When MgMoO4 (C2/m) is measured, the optical gap is 4.97 eV (the energy at which the edge's Urbach tails converge, from 100 to 500 K, by optical absorption, on a single crystal). We ran r²SCAN on a F_O center (2-fold site) in magnesium molybdate (C2/c, No. 15) (1 in 24) and found that its calculated widest gap near the Fermi level is 2.388 eV and its calculated gap between filled and empty levels is 0.918 eV.

We ran r²SCAN on Ag2GaAlO4 (I-4, No. 82) and found that its calculated widest gap near the Fermi level is 0.845 eV and its calculated gap between filled and empty levels is 0.845 eV.